Computed values

## BaO4RhSr [#107], -2.4% biaxial strain in the (001) plane
PBEsol results
volume per atom: 13.8 Å^3/atom

## KNbO3 [Pm-3m], +2.25% biaxial strain in the (001) plane
CHGNet 0.3.0 (machine-learned potential) results
volume per atom: 13.8 Å^3/atom
experiment: unstrained KNbO3 (P4mm): volume = 12.98 Å³/atom (diffraction)

## ordered Cd0.5Zn0.5S [#115], at 3 GPa
PBE+D3 results
volume per atom: 21.5 Å^3/atom

## ordered Ge0.875Si0.125 [#25], +3% biaxial strain in the (100) plane
Tersoff (force field) results
volume per atom: 23.3 Å^3/atom